Simulation summary

Within vdW-DF-cx, InN ([0001] axis strained uniaxially by +3%) (remark: without LO-TO splitting) is found to have a top zone-centre optical mode of 529 cm-1. In experiments on InN (F-43m), the highest zone-centre phonon is 457 cm⁻¹ (film, Raman scattering).
Within r2SCAN meta-GGA, TaNbN (No. 157) is found to have a volume of 13.4 Å³/atom.